First-principles data

L10 PtNi (P4/mmm), tungsten-for-nickel substitution, 1/16 substitution by DFT (r2SCAN) => lattice constant a 2.709 Å, lattice constant c 3.612 Å, mean distance from the doped site to its 12 nearest neighbours 2.663 Å, change in volume per atom 1.064 %
Bi3InO6 (R-3), As substituting for O (4-fold site), 1 in 24 by DFT (r2SCAN) => lattice constant a 10.41 Å, lattice constant c 10.86 Å, mean distance from the doped site to its 4 nearest neighbours 2.780 Å, change in volume per atom 3.415 %
Pt2MnZr (I-4m2) by DFT (PBEsol) => lattice constant a 3.912 Å, lattice constant c 8.246 Å, density 14.12 g/cm³, mean distance to the nearest neighbour 2.766 Å, shortest distance between two atoms 2.766 Å
In4RhIr3 (I4/mmm) by DFT (r2SCAN) => lattice constant a 4.588 Å, lattice constant c 12.68 Å, density 14.17 g/cm³, mean distance to the nearest neighbour 2.782 Å, shortest distance between two atoms 2.780 Å
CoTiSi (P-62m), tantalum-for-titanium substitution, 1/9 substitution by DFT (r2SCAN) => lattice constant a 5.980 Å, lattice constant c 3.704 Å, mean distance from the doped site to its 15 nearest neighbours 2.814 Å, change in volume per atom 0.328 %
Sn3Pd4La2Ge (C222), magnesium-for-tin substitution (4-fold site), 1/9 substitution by DFT (r2SCAN) (remark: doubtful: the k-mesh, or the interpolation on it, may be too coarse) => lattice constant a 6.417 Å, lattice constant b 6.460 Å
Zn5AuY2 (P2_1/m), aluminum-for-zinc substitution (6-fold site), 1/20 substitution by DFT (PBEsol) => lattice constant a 4.155 Å, lattice constant b 8.894 Å, lattice constant c 8.232 Å, mean distance from the doped site to its 6 nearest neighbours 2.618 Å, change in volume per atom 0.369 %
Ir5Ru7 (P3m1), palladium-for-ruthenium substitution (site 3 of 7), 3.57% Pd doping by DFT (r2SCAN) => lattice constant a 2.719 Å, lattice constant c 25.91 Å, mean distance from the doped site to its 12 nearest neighbours 2.704 Å, change in volume per atom 0.193 %
In7N2P3As2 (Cm), Sn substituting for As (site 1 of 2), 16.7% Sn by DFT (r2SCAN) => lattice constant a 13.41 Å, lattice constant b 4.002 Å, lattice constant c 12.17 Å, mean distance from the doped site to its 4 nearest neighbours 2.746 Å, change in volume per atom 1.039 %
Sc2Co6B (Fm-3m) by DFT (r2SCAN) => lattice constant a 7.427 Å
Rh2BaSi2 (P2_1/c) by DFT (r2SCAN) => lattice constant a 7.923 Å, lattice constant b 6.718 Å, lattice constant c 7.685 Å, β of the conventional cell 91.36 ° [expt.: a = 7.926, b = 6.645, c = 7.679 Å (single crystal, single-crystal diffraction, on the paper's own axes)]
Ga2V8C3N3 (P-3m1), tantalum-for-vanadium substitution (next to 3 N), 12.5% Ta doping by DFT (r2SCAN) => lattice constant a 2.914 Å, lattice constant c 22.78 Å, mean distance from the doped site to its 3 nearest neighbours 2.169 Å, change in volume per atom 2.092 %
W4NbTiN6 (Pmm2), sulfur-for-nitrogen substitution (site 1 of 4), 1/12 substitution by DFT (r2SCAN) => lattice constant a 2.910 Å, lattice constant b 8.654 Å, lattice constant c 5.034 Å, mean distance from the doped site to its 6 nearest neighbours 2.318 Å, change in volume per atom 3.574 %
Ir4Fe3Cr (I4/mmm) by DFT (PBEsol) (remark: doubtful) => lattice constant a 3.736 Å, lattice constant c 14.41 Å, density 16.32 g/cm³, mean distance to the nearest neighbour 2.583 Å, shortest distance between two atoms 2.578 Å
Co5Si3 (P6_3/mcm), iron-for-cobalt substitution (8-fold site), 1/20 substitution by DFT (r2SCAN) (remark: doubtful: the cells may be in different spin or electronic states, so their differences needn't come from the stated change) => lattice constant a 6.588 Å, lattice constant c 4.659 Å, mean distance from the doped site to its 8 nearest neighbours 2.347 Å, change in volume per atom 0.103 %
CrKS2 (R3m), tin-for-chromium substitution, 1/7 substitution by DFT (r2SCAN) => lattice constant a 3.687 Å, lattice constant c 21.52 Å, mean distance from the doped site to its 6 nearest neighbours 2.654 Å, change in volume per atom 3.061 %
PdIrNb2 (P4/mmm) by DFT (r2SCAN) => lattice constant a 2.825 Å, lattice constant c 8.015 Å, density 12.58 g/cm³, mean distance to the nearest neighbour 2.790 Å, shortest distance between two atoms 2.778 Å
SnTi2ZrS8 (P3m1), selenium-for-sulfur substitution (site 2 of 8), 1/24 substitution by r2SCAN+D3(BJ) => lattice constant a 3.552 Å, lattice constant c 23.50 Å, mean distance from the doped site to its 3 nearest neighbours 2.660 Å, change in volume per atom 0.591 %
IrCaO3 (Cmcm), aluminum-for-iridium substitution, 1/6 substitution by DFT (r2SCAN) => lattice constant a 3.123 Å, lattice constant b 9.786 Å, lattice constant c 7.249 Å, mean distance from the doped site to its 6 nearest neighbours 1.934 Å, change in volume per atom -1.618 %
Zn2BaSb2 (P-3m1) by DFT (r2SCAN) => lattice constant a 4.575 Å, lattice constant c 8.019 Å, density 5.844 g/cm³, mean distance to the nearest neighbour 2.878 Å, shortest distance between two atoms 2.726 Å
Ba2Pt3Zn6 (P-62m) by DFT (r2SCAN) => lattice constant a 7.883 Å, lattice constant c 4.284 Å, density 9.020 g/cm³, mean distance to the nearest neighbour 2.710 Å, shortest distance between two atoms 2.533 Å
GaGe2Sb (I-42d) by DFT (r2SCAN) => lattice constant a 5.918 Å, lattice constant c 11.89 Å, density 5.371 g/cm³, mean distance to the nearest neighbour 2.520 Å, shortest distance between two atoms 2.470 Å
Zr2O (P-3m1) by DFT (r2SCAN) => lattice constant a 3.276 Å, lattice constant c 5.199 Å, density 6.822 g/cm³, mean distance to the nearest neighbour 2.321 Å, mean distance from Zr to its 3 nearest neighbours 2.321 Å
Mg5Si3 (I4/mcm), silver-for-magnesium substitution (5-fold site), 1/40 substitution by DFT (PBEsol) => lattice constant a 6.740 Å, lattice constant c 13.41 Å, mean distance from the doped site to its 5 nearest neighbours 2.820 Å, change in volume per atom -0.472 %
Sc2I3 (C2/m) by r2SCAN+D3(BJ) => lattice constant a 18.32 Å, lattice constant b 3.859 Å, lattice constant c 10.42 Å, β of the conventional cell 110.8 °
Al3InAs4 (P-4m2) by DFT (r2SCAN) => lattice constant a 4.087 Å, lattice constant c 23.16 Å
Sc2Ag3Ga2 (C2/m), Si substituting for Ga, 1 in 8 by DFT (r2SCAN) => lattice constant a 4.081 Å, lattice constant b 19.04 Å, lattice constant c 3.259 Å, mean distance from the doped site to its 11 nearest neighbours 2.840 Å, change in volume per atom -0.413 %
chalcopyrite ZnSiAs2, niobium-for-zinc substitution, 6.25% Nb doping by DFT (r2SCAN) => lattice constant a 5.623 Å, lattice constant c 10.93 Å, mean distance from the doped site to its 4 nearest neighbours 2.513 Å, change in volume per atom 0.643 %
CuAsSe2 (Pnma) by r2SCAN+D3(BJ) => lattice constant a 6.175 Å, lattice constant b 3.810 Å, lattice constant c 14.73 Å, density 5.681 g/cm³, mean distance to the nearest neighbour 2.374 Å, mean spacing of the layers 7.364 Å
Al5PtMg (P4/mmm), lead-for-aluminum substitution (11-fold site), 1/20 substitution by DFT (r2SCAN) => lattice constant a 4.250 Å, lattice constant c 6.882 Å, mean distance from the doped site to its 11 nearest neighbours 2.985 Å, change in volume per atom 2.878 %
A15 Cr3Ge, magnesium-for-germanium substitution, 1/8 substitution by DFT (r2SCAN) => lattice constant a 4.557 Å, mean distance from the doped site to its 12 nearest neighbours 2.579 Å, change in volume per atom 0.726 %
Hg2MgTe3 (Cc), bromine-for-tellurium substitution (site 1 of 3), 1/18 substitution by DFT (r2SCAN) => lattice constant a 8.035 Å, lattice constant b 13.93 Å, lattice constant c 8.055 Å, mean distance from the doped site to its 4 nearest neighbours 3.156 Å, change in volume per atom 1.483 %